First-principles data

3R-moly disulfide (space group R3m), -1% biaxial strain in the (0001) plane
functional: PBE+D3(BJ)
lowest optical phonon at the zone centre (negative if imaginary): 288.6 cm⁻¹
mean electronic relative permittivity: 12.89
long-wavelength refractive index (mean over directions): 3.590
experiment: unstrained MoS2 (2H, P63/mmc): electronic permittivity = 15.2 (in the basal plane, 298 K, Lorentz oscillator reflectance fit); unstrained MoS2 (3-layer polytype, R3m): refractive index = 4.12 (at 1520 nm, in the basal plane, s-SNOM imaging of waveguide modes)

HfZr2SiO8 (space group Cm), on the lattice of HfZr2TiO8
functional: DFT (PBEsol)
electron effective mass: 0.95 m_e

zeta′-Ag2Ga, +1% biaxial strain in the (0001) plane
functional: DFT (PBE)
remark: doubtful
density of states within about 0.2 eV of the Fermi level: 0.299 states/eV per atom

PbHfH6 (space group C2/m)
functional: PET-MAD-S 1.6 (machine-learned potential)
formation energy: 0.1 eV/atom

hexagonal-diamond Ge (space group P63/mmc), +2.4% uniaxial strain along [11-20], other dimensions held
functional: DFT (PBE)
remark: without LO-TO splitting
highest zone-center phonon: 266 cm-1
experiment: unstrained Ge (4-layer polytype, P63/mmc): highest zone-centre phonon = 299 cm⁻¹ (powder, Raman)

elemental antimony (Sb) (space group Im-3m)
functional: PBE+D3(BJ)
density of states within about 0.2 eV of the Fermi level: 0.595 states/eV per atom
mean Fermi velocity: 14.78 10⁵ m/s
energy relative to the R-3m structure: 170.2 meV/atom

ordered WGe0.5Si1.5 (space group C2/m), +1% uniaxial strain along [100]
functional: DFT (PBEsol)
lattice constant a: 9.232 Å
lattice constant b: 9.131 Å
lattice constant c: 4.574 Å
density: 10.46 g/cm³
mean distance to the nearest neighbour: 2.619 Å
shortest distance from W to its first shell of neighbours: 2.612 Å

CrCl3, sheet, +3% biaxial strain in its plane
functional: DFT (PBEsol)
remark: without LO-TO splitting
highest zone-center phonon: 365 cm-1

Hf2GaAl (space group Cmmm)
functional: DFT (LDA)
density of states within about 0.2 eV of the Fermi level: 0.690 states/eV per atom
mean Fermi velocity: 4.523 10⁵ m/s

Li7Mg (space group P-6m2)
functional: PET-OMat-S (machine-learned potential)
volume: 20 Å³/atom

ordered TiS0.5Se1.5, freestanding sheet, +1.5% uniaxial strain in its plane, at right angles to a shortest lattice vector, other dimensions held
functional: DFT (LDA)
energy relative to the unstrained cell: 1.132 meV/atom
uniaxial stress, positive in tension: 1.053 N/m

Mn2SiMoO7 (space group Cm)
functional: PET-OMat-S (machine-learned potential)
bulk modulus: 98 GPa

InGa5P5As (space group P3m1)
functional: DFT (PBE)
remark: doubtful
mean electronic relative permittivity: 11.48

LiPbN (space group P42/mmc), at 4.5 GPa
functional: PET-MAD-S 1.6 (machine-learned potential)
remark: without LO-TO splitting
highest zone-center phonon: 821 cm-1

TiSi4C5 (space group I-4m2)
functional: GFN1-xTB (tight binding)
remark: doubtful
electron effective mass: 5.27 m_e

boron nitride (BN) (space group Fmm2), -1.2% uniaxial strain along [100]
functional: GFN1-xTB (tight binding)
electron effective mass: 0.94 m_e

manganous chloride (MnCl2) (space group C2/m), +1.2% biaxial strain in the (001) plane
functional: rev-vdW-DF2
magnetic moment: 0.0 μB/atom

SnSi2Ge3 (space group I-4m2), +3% biaxial strain in the (001) plane
functional: DFT (PBEsol)
mean in-plane stress, positive in tension: 3.247 GPa

CaMg2 (space group I4/mmm)
functional: LAK
volume: 28 Å³/atom
experiment: CaMg2 (P63/mmc): volume = 28.62 Å³/atom (diffraction)

HfZrNb3CN4 (space group Imm2)
functional: r2SCAN+rVV10
density of states within about 0.2 eV of the Fermi level: 0.397 states/eV per atom

YCd4PO4 (space group P4/mmm), +1.6% biaxial strain in the (001) plane
functional: CHGNet 0.3.0 (machine-learned potential)
volume: 17 Å³/atom

CrNbSe4, freestanding sheet, +1.2% biaxial strain in its plane
functional: hybrid DFT (HSE06)
magnetic moment: 0.5 μB/atom

Al2NP (space group P3m1), on the lattice of Ga2NP
functional: rev-vdW-DF2
calculated band gap: 0.0 eV

MnFePtNi (space group Pmmm)
functional: DFT (PBEsol)
remark: not the ground state
volume: 12 Å³/atom

tetragonal lanthanum oxide chloride, +3% biaxial strain in the (001) plane
functional: HSE06@PBE
calculated band gap: 6.7 eV

ordered In0.75Ga0.25 (space group Cmmm), at 1 GPa
functional: PET-OMat-S (machine-learned potential)
lowest optical phonon at the zone centre (negative if imaginary): 31.68 cm⁻¹

hafnium(IV) sulfide (HfS2) (space group P42/nmc)
functional: SevenNet-l3i5 (machine-learned potential)
lowest optical phonon at the zone centre (negative if imaginary): 36.35 cm⁻¹

B20 RuGe, -3% uniaxial strain along [110], other dimensions held
functional: PET-MAD-S 1.6 (machine-learned potential)
energy relative to the unstrained cell: 10.45 meV/atom
uniaxial stress, positive in tension: -8.156 GPa

ordered AlP0.5As0.5 (space group R3m)
functional: PET-MAD-S 1.6 (machine-learned potential)
shear modulus (Hill average): 43.33 GPa
Young's modulus (Hill average): 108.5 GPa
elastic constant C11: 139.0 GPa
elastic constant C12: 44.16 GPa
elastic constant C13: 34.96 GPa
elastic constant C33: 149.5 GPa

MnZn3 (space group P4/mmm), +1.6% biaxial strain in the (001) plane
functional: PET-OMat-S (machine-learned potential)
volume: 13 Å³/atom
experiment: unstrained MnZn3 (Pm-3m): volume = 14.38 Å³/atom (diffraction)

AlBN2 (space group P-6m2)
functional: DFT (r2SCAN)
calculated band gap: 2.3 eV

lutetium disilicide (LuSi2) (space group P6/mmm), +1.5% biaxial strain in the (0001) plane, other dimensions held
functional: DFT (r2SCAN)
density of states within about 0.2 eV of the Fermi level: 0.527 states/eV per atom
mean Fermi velocity: 7.361 10⁵ m/s
energy relative to the unstrained cell: 5.986 meV/atom
mean in-plane stress, positive in tension: 3.563 GPa